ordered LaGa0.5Al0.5 (space group #160)
functional: r2SCAN+D3(BJ)
wavenumber of the lowest-lying optical phonon at the Brillouin zone centre (negative if imaginary): 96.36 cm-1

Cu7Rh (space group #225)
functional: r2SCAN
near-Fermi-level density of states (DOS, window half-width ≈ 0.2 eV): 0.444 states/eV per atom

ordered Ba0.5Sr0.5WO4 (space group #119)
functional: HSE06+BSE
Eb^exc of the direct-exciton ground state: 2.093 eV
lowest bright exciton energy: 4.487 eV
589 nm refractive index with excitonic contributions included: 1.826

Al2Mo3V6Zn (space group #71)
functional: HSE03
near-Fermi-level density of states (DOS, window half-width ≈ 0.4 eV): 0.769 states/eV per atom

MoNi2 (space group #227)
functional: vdW-DF
remark: without LO-TO splitting
ω_max(Γ): 349 cm-1

NbPd3Ta (space group #63)
functional: PBEsol
compression modulus: 211 GPa

Sn3Pb5O12 (space group P1), +1% biaxial strain in the (001) plane
functional: r2SCAN
distance from O to its farthest first-shell neighbor: 2.360 Å
strain perpendicular to the (001) plane: -0.772 %

Ge2Si (space group #74)
functional: PET-MAD-S 1.6 (machine-learned potential)
volume per atom: 21.9 Å³/atom

Ga2MgS3Se (space group #1)
functional: LDA
volume per atom: 21.8 Å³/atom

AuGa2 (space group #72)
functional: HSE03
volume per atom: 18.1 Å³/atom
experiment: AuGa2 (Fm-3m): volume 18.57 Å³/atom (diffraction)

BaPd (space group P63/mmc)
functional: r2SCAN
wavenumber of the lowest-lying optical phonon at the Brillouin zone centre (negative if imaginary): 53.89 cm-1

Pt2CuAu (space group I4/mmm)
functional: r2SCAN
in-plane ρ0 × λ (⊥ c): 8.555 10⁻¹⁶ Ω m²
out-of-plane (c-axis) ρλ product: 10.21 10⁻¹⁶ Ω m²

NaTaOCl4 (space group C2)
functional: HSE06+D3(BJ)
calculated energy band gap: 4.07 eV

TiSi2-type titanium digermanide, (001)-plane biaxial strain: +1%
functional: HSE06
remark: without LO-TO splitting
ω_max(Γ): 320 cm-1

CaLa2Pd3 (space group P4/mmm)
functional: HSE06
calculated energy band gap: 0.00 eV

β-strontium carbodiimide
functional: PBEsol
C33: 147.7 GPa
C44: 5.76 GPa
νH: 0.389